Computed values

Calculations on alpha-Na2B4O7 [P-1] with vdW-DF3-opt2 yield a volume per atom of 11.2 Å³ per atom. When it is measured, the volume is 10.13 Å³/atom (diffraction).